| formula | symmetry | system | functional | remark | theoretical VBM–CBM gap [eV] | measured |
|---|---|---|---|---|---|---|
| antifluorite K₂Se | Fm-3m | under biaxial strain of +1.5% in the (001) plane | GW (G0W0 from PBE) | - | 3.76 | - |
| ZnSnAs₂ | P3m1 | - | PBE0 | - | 0.52 | ZnSnAs2 (I-42d): band gap = 0.73 eV |
| SnSiC2 | Pmm2 | - | DFT-r2SCAN | - | 0.00 | - |
| 3C-SiC | F-43m | - | HSE06@PBE | - | 2.28 | band gap = 2.3 eV (β, sphalerite, 298 K) |
| ZnGeO₃ | R-3 | cell parameters taken from ZnSnO₃ | HSE06@PBE | - | 2.32 | - |
| ordered Si₀.₈₇₅Ge₀.₁₂₅ | P-43m | under biaxial strain of -2.4% in the (001) plane | DFT-PBEsol | doubtful: the gap is so narrow that the bands may be crossed or inverted | 0.08 | - |
| ordered W₀.₂₅Mo₀.₇₅SeTe | P3m1 | - | DFT-PBE | - | 0.40 | - |
| LiBiO₃ | R-3c | - | r2SCAN+rVV10 | - | 0.98 | LiBiO3 (Pccn): optical gap = 1.63 eV (diffuse reflectance) |
| cubic perovskite CsMgF₃ | - | - | DFT-r2SCAN | - | 7.98 | - |
| ordered InP₀.₈₇₅As₀.₁₂₅ | R3 | - | HSE06@PBE | doubtful: the step to a band edge, which was taken from another method's bands, may not hold here | 0.00 | - |
| Mn₂Ta₂O₇ | Fd-3m | - | HSEsol | not the ground state | 2.93 | - |
| W2MoO9 | Cmmm | +1% biaxial strain in the (010) plane | HSE06@PBE | - | 1.81 | - |
| LiZr₂S₄ | C2/m | ε_biax = -3.6% in the (100) plane, all other strains zero | DFT-r2SCAN | - | 0.00 | - |
| wurtzite InAs | P6₃mc | under biaxial strain of -0.5% in the (11-20) plane | DFT-PBEsol | - | 0.00 | InAs (wurtzite, P63mc): band gap = 0.44 eV (nanostructure, 300 K, polarized photocurrent spectroscopy) |
| BiAsPI | P3m1 | - | PBEsol+D3 | - | 0.00 | - |
| CsCaH₃ | Pm-3m | under biaxial strain of +1% in the (111) plane | DFT (LDA) | - | 2.67 | - |
| HfTi3O8 | P-4m2 | +2.25% shear strain between [110] and [001] | DFT-PBE | doubtful: the cells may differ in a second way, such as a distortion that only some of them made, so their differences needn't come from the stated change | 2.10 | - |
| BaNiF₄ | Cmc2₁ | uniaxial [100] strain of +1.5% | LAK | - | 3.01 | - |
| InN | - | - | DFT-HSE06 | - | 0.73 | band gap = 0.7 eV (wurtzite, 298 K, approximate) |
| ordered InP₀.₇₅As₀.₂₅ | Amm2 | - | r2SCANh | - | 1.01 | - |
| ordered Hf₀.₅Ti₀.₅O₂ | P-4m2 | - | DFT-r2SCAN | - | 2.82 | Hf0.5Ti0.5O2 (orthorhombic, Pbcn): optical gap = 3.42 eV (film, as deposited, indirect allowed transition, XPS Hf:Ti 0.48:0.52, optical absorption) |
| ordered In₀.₅Al₀.₅N | R3m | at p = 6 GPa | DFT (LDA) | - | 0.97 | In0.5Al0.5N (alloy, wurtzite, P63mc): optical gap = 2.56 eV (film, sputtered on sapphire, degenerate n-type 10^20-10^21 cm-3, Burstein-Moss shifted) |
| RbBiF₄ | R-3m | - | HSE06@PBE | - | 6.14 | - |
| NbWSe₃S | - | ultrathin sheet, ε_biax = +1.6% in plane | DFT-PBEsol | - | 0.00 | - |
| ordered CdS₀.₂₅Se₀.₅Te₀.₂₅ | P4mm | - | DFT-HSE06 | - | 0.00 | - |
| ordered W₀.₂₅Mo₀.₇₅Te₂ | Imm2 | uniaxial [010] strain of -1.2% | DFT (LDA) | - | 0.66 | - |
| ordered K₀.₅Na₀.₅HS | Pm | - | HSE06@PBE | - | 3.89 | - |
| Ga7P4Sb3 | Cm | - | HSE06@PBE | - | 0.83 | - |
| ordered CdS₀.₇₅Se₀.₂₅ | P3m1 | ε_biax = -1.5% in the (0001) plane, all other strains zero | DFT-PBE | - | 0.76 | - |
| pyrite-type RuS₂ | Pa-3 | under biaxial strain of +1.5% in the (001) plane | WC | - | 0.70 | unstrained RuS2 (Pa-3): band gap = 1.38 eV |
| NaLuTi₂O₆ | Amm2 | at p = 7.5 GPa | r2SCAN+rVV10 | - | 2.77 | - |
| Nb4S5Se3 | P3m1 | - | GFN1-xTB (tight binding) | - | 0.00 | - |